First-principles data

PET-OMAD-S (machine-learned potential) predicts that Cu3PS4 (I-42m) (remark: without LO-TO splitting) has a highest phonon wavenumber at q = 0 (without LO–TO splitting) of 459 cm^-1. Experiment gives Cu3PS4 (Pmn21) a highest zone-centre phonon of 539 cm⁻¹ (298 K, A' mode, IR and Raman). DFT (PBEsol) predicts that Sc3RhGa2 (P4/mmm) has a V/N of 17.5 Å3/atom. TASK gives ZnHfO3 (R3c) a calculated lowest direct band-gap energy E_dir of 5.423 eV. PET-OMat-S (machine-learned potential) predicts that ordered AlP0.6As0.4 (I-4m2) has a lowest ω_opt(Γ) (< 0 if imaginary) of 76.98 cm^-1, an orientation-averaged phonon thermal conductivity at 300 K of 40.48 W/m-K, an in-plane (⊥ c) lattice thermal conductivity at 300 K of 48.45 W/m-K and a directionally averaged lattice thermal conductivity at 300 K without isotope scattering of 40.48 W/m-K. DFT (PBEsol) gives NaCu2PSe3S (Cm) a bulk modulus B of 50 GPa. MACE-MPA-0+D3(BJ) (machine-learned potential) gives In4Al4NAs7 (R3m) (at 2 GPa) a lowest ω_opt(Γ) (< 0 if imaginary) of 22.53 cm^-1. DFT (PBEsol) predicts that KLaSn2O6 (C2/m) (on the lattice of KLaTi2O6) (remark: without LO-TO splitting) has a highest phonon wavenumber at q = 0 (without LO–TO splitting) of 821 cm^-1. r2SCAN+SOC predicts that ordered Sn0.5Ge0.5 (P-3m1) (at 4 GPa) has a mean density of states in a window of roughly ±0.2 eV centred on E_F of 0.189 states/eV per atom and an average Fermi velocity of 4.740 10⁵ m/s. DFT (PBEsol) gives cristobalite-type BPO4 (I-4) (at 8 GPa) a stiffness matrix element C33 of 204.9 GPa, a stiffness matrix element C44 of 84.34 GPa, a Poisson's ratio (Voigt–Reuss–Hill average) of 0.194, a longitudinal wave velocity of the polycrystalline aggregate of 7.492 km/s, a polycrystalline shear wave velocity of 4.618 km/s and a θ_D from the mean sound velocity of 717.8 K. TPSS predicts that Hf3NbCN3 (I4mm) has a mean density of states in a window of roughly ±0.2 eV centred on E_F of 0.270 states/eV per atom. LMBJ gives ordered CdAlSi0.5Ge0.5N3 (P1) a m_h* (harmonic average over directions) of 1.657 m0. rev-vdW-DF2 gives LiTiRhPb (F-43m) (at 2.5 GPa) a calculated lowest direct band-gap energy E_dir of 1.368 eV. DFT (r2SCAN) gives HfNb2Pt (P42/mmc) (on the lattice of TiNb2Pt) a phonon-limited in-plane resistivity ρ_ab at 300 K of 43.36 μΩ·cm, a phonon resistivity ρ_ph parallel to c at T = 300 K of 20.30 μΩ·cm, an EPC constant λ of 0.339 and a mean free path l_e of conduction electrons at 300 K of 5.858 nm. DFT (r2SCAN) predicts that Rb2LuGaBrCl5 (P1) has a heat of formation of -2.08 eV/atom. hybrid DFT (HSE06) gives TaPt (P4/nmm) (+1.5% biaxial strain in the (100) plane) a V/N of 16.8 Å3/atom. vdW-DF-C09 gives Li2O (P42/mnm) (+1.5% uniaxial strain along [100]) a V/N of 9.8 Å3/atom. In experiments on unstrained Li2O (Fm-3m), the volume is 8.22 Å³/atom (diffraction). DFT (PBEsol) gives SrYGa4 (F-43m) a heat of formation of -0.50 eV/atom. GW (G₀W₀@HSE06) gives ordered ZnSe0.25Te0.75 (P3m1) a calculated E_gap of 1.99 eV. DFT (PBEsol) gives YbPd2Si2 (I4/mmm) (on the lattice of YbNi2Si2) a lowest ω_opt(Γ) (< 0 if imaginary) of 128.3 cm^-1. DFT-LDA predicts that SiSSe (I212121) has a V/N of 22.6 Å3/atom. Stillinger-Weber (force field) predicts that ordered Cd0.25Zn0.75Se (R3m) (-1.2% biaxial strain in the (11-20) plane) has a V/N of 23.6 Å3/atom. DFT-LDA predicts that HgAl2 (Fm-3m) has a V/N of 19.8 Å3/atom. rev-vdW-DF2 predicts that Sn3Se4Te2 (P-3m1) has a V/N of 27.8 Å3/atom. DFT (r2SCAN) predicts that RuNi3Si8 (Pm-3m) (+2.4% biaxial strain in the (001) plane, other dimensions held) has an average nearest-neighbor distance of 2.385 Å, a shortest center-to-vertex distance in the Ru coordination polyhedron of 2.436 Å and a longest Ru–neighbour distance in the first coordination sphere of 2.436 Å. DFT (PBEsol) gives ZrPd2Sn (P63/mmc) a room-temperature resistivity of 40.8 μΩ·cm. HSEsol gives PdNiSn4 (P4/mmm) a mean density of states in a window of roughly ±0.2 eV centred on E_F of 0.327 states/eV per atom. hybrid DFT (HSE06) gives CaZnAl6 (P4/mmm) a bulk modulus B of 63 GPa. DFT (PBEsol) predicts that SrIrRhS6 (P312) has a mean density of states in a window of roughly ±0.2 eV centred on E_F of 0.457 states/eV per atom, a Hill-averaged shear modulus G_H of 17.51 GPa, an E_VRH of 48.73 GPa, a stiffness matrix element C11 of 149.0 GPa, a stiffness matrix element C12 of 100.1 GPa and a stiffness matrix element C13 of 62.49 GPa. DFT (PBEsol) gives PdIn2 (I4/mcm) a bulk modulus B of 93 GPa. DFT (r2SCAN) gives CsKRbLaI6 (R3) (remark: doubtful) a m_h* (harmonic average over directions) of 5.342 m0. DFT (r2SCAN) gives Au5InF8 (I-4) (on the lattice of Ag5InF8) a lowest ω_opt(Γ) (< 0 if imaginary) of 17.30 cm^-1. DFT (r2SCAN) gives Pb4HgS5 (I4) an electron band mass of 0.22 m0.